Computed values

Within DFT (PBEsol), rhombohedral Li4TaBiNbVO12 in R3 is found to have a bulk modulus of 112 GPa.

Within PET-OMat-S (machine-learned potential), a neutral missing cadmium atom (VCd) in a sheet of CdNiTiTe4 (28-atom host supercell, chemical potentials taken from the elemental phases) is found to have a formation energy of 0.45 eV.

Within DFT-LDA, the (110) surface of blue gold (AuIn2) (slab thickness = 6.9 Å) (remark: doubtful) is found to have a density of states within about 0.2 eV of the Fermi level of 0.393 states/eV per atom.

Within SevenNet-l3i5 (machine-learned potential), trigonal TaMoN2 in P-3m1 is found to have an elastic constant C44 of 57.14 GPa.

trigonal TiCrAlC in P-3m1 was studied in DFT (PBEsol), where its density of states within about 0.2 eV of the Fermi level equals 0.482 states/eV per atom.

the hexagonal Mn3Ir(10-10) surface in P6_3/mmc (slab thickness = 13.4 Å) was studied in DFT (PBE) (remark: doubtful), where its work function equals 4.83 eV.

The (001) surface of PdNiSi2 in P21/m (5.8 Å film) was studied in DFT-LDA (remark: doubtful: the k-mesh, or the interpolation on it, may be too coarse), where its density of states within about 0.2 eV of the Fermi level equals 0.554 states/eV per atom.

trigonal TaCrMoC3 in P3m1 ((0001) biaxial strain, ε_∥ = +1%) was studied in optB88-vdW, where its density of states within about 0.4 eV of the Fermi level equals 0.520 states/eV per atom, its spin polarisation near the Fermi level equals 8.64 % and its largest spin moment on one atom equals 1.805 μB.

A neutral missing oxygen atom (VO) in a sheet of NiO2 (supercell of 36 atoms at an in-plane biaxial strain of -1.5%) was studied in DFT (PBEsol), where its height between the outermost atoms equals 1.936 Å, its mean outward shift of the defect site's first shell of neighbours equals -0.009 Å and its largest shift of a host atom equals 0.056 Å.

Within DFT (PBEsol), the rocksalt TaC(001) surface (slab thickness = 11.1 Å) is found to have a density of states within about 0.2 eV of the Fermi level of 0.325 states/eV per atom.

Within revPBE, a sheet of BN in P-6m2 (4 layers) is found to have a computed band gap of 4.41 eV. In the lab, BN (P-6m2) shows an optical gap of 5.83 eV (film, 1 layer, UV-vis absorption).

Within SevenNet-0 (machine-learned potential), triclinic In2ScGaAl4O12 in P1 is found to have a transverse speed of sound in a polycrystal of 2.645 km/s and an elastic Debye temperature of 394.4 K.

Within DFT-LDA, a sheet of BiSbSeTe2 in R3m (3 layers) (remark: doubtful) is found to have an electron affinity of 4.77 eV.

Within AM05, the tetragonal HfCoNiSi2(100) surface in I-4m2 (slab thickness = 7.4 Å) (remark: doubtful: the cells may differ in a second way, such as a distortion that only some of them made, so their differences needn't come from the stated change) is found to have a work function of 4.16 eV.

Within r²SCAN+rVV10, a neutral missing selenium atom (VSe) in trigonal TiSSe in P3m1 (27-atom simulation cell) is found to have a density of states within about 0.4 eV of the Fermi level of 0.355 states/eV per atom.

Within DFT (PBE), the (10-10) surface of cadmoselite (CdSe) (slab thickness = 11.2 Å) is found to have an electron affinity of 4.43 eV. Experiment gives CdSe (P63mc) an electron affinity of 4.95 eV (approximate value).

Within DFT (PBEsol), orthorhombic Ti8CN3 in C222 is found to have a lattice constant a of 5.843 Å, a lattice constant b of 8.794 Å, a lattice constant c of 5.841 Å, a density of 4.835 g/cm³, a mean distance to the nearest neighbour of 2.043 Å and a mean distance from Ti to its 3 nearest neighbours of 2.062 Å.

Within DFT (PBEsol), monoclinic Sn2PbSiGe4 in Pm is found to have a volume of 27.3 Å³ per atom.

Within PBE+D3(BJ), monoclinic TiSnSe4 in P2/m is found to have a density of states within about 0.4 eV of the Fermi level of 0.351 states/eV per atom.

Within PET-MAD-S 1.6 (machine-learned potential), the trigonal AuAgSn2(10-10) surface in P-3m1 (slab thickness = 14.9 Å) is found to have a surface energy of 0.69 J/m².

The (100) surface of LaCu2Si2 in I4/mmm (6.2 Å film) was studied in DFT (PBE), where its work function equals 3.90 eV.

Within PBE+rVV10L, the tetragonal MoGe2(001) surface (slab thickness = 12.3 Å) (remark: doubtful: it includes the strain energy of another functional's geometry) is found to have a surface energy of 1.70 J/m².

Within DFT-LDA, a neutral Mn interstitial in MnZrO3 in R-3 (40-atom cell) is found to have a net spin moment of the cell of 3.032 μB and a largest spin moment on one atom of 4.654 μB.

CoNiCu2 in I-4m2 was studied in DFT (PBEsol), where its lattice constant a equals 3.529 Å and its lattice constant c equals 6.968 Å.

Phosphorus at the tellurium position (PTe) (site 3 of 3) in monoclinic BiSb3Se3Te3 in Cm (on 1 of 9 sublattice sites) was studied in PBE+D3(BJ) (remark: doubtful), where its net spin moment of the cell equals 0.358 μB and its largest spin moment on one atom equals 0.021 μB.

Within DFT (PBE), a neutral missing silicon atom (VSi) in tetragonal GeSiCSn in P-4m2 (32-atom simulation cell) is found to have a largest shift of a host atom of 1.861 Å.

the orthorhombic BaZnF4(010) surface in Cmc2_1 (slab thickness = 14.6 Å) was studied in B3LYP, where its computed band gap equals 7.22 eV.

Within PET-OMat-S+D3(BJ) (machine-learned potential), the rhombohedral BaSrO2(11-20) surface in R-3m (slab thickness = 3.8 Å) is found to have a surface energy of 0.81 J/m².

A neutral missing gallium atom (VGa) in zincblende GaP (32-atom simulation cell) was studied in DFT (PBE) (remark: doubtful: the moment doesn't fit the electron count, so bands are partly filled on this k-mesh), where its net spin moment of the cell equals 1.888 μB and its largest spin moment on one atom equals 0.174 μB.

the monoclinic Ga2O3(100) surface (slab thickness = 11.9 Å) was studied in DFT (PBEsol), where its computed band gap equals 2.20 eV. When bulk Ga2O3 (β, C2/m) is measured, the optical gap is 4.7 eV (single crystal, (100) face, UV transmission).

the rhombohedral GaAlO3(11-20) surface in R3c (slab thickness = 4.9 Å) was studied in DFT (PBE), where its electron affinity equals 4.88 eV.

Within PET-MAD-S 1.6 (machine-learned potential), trigonal CdHgZnS3 in P3m1 is found to have a bulk modulus of 61 GPa.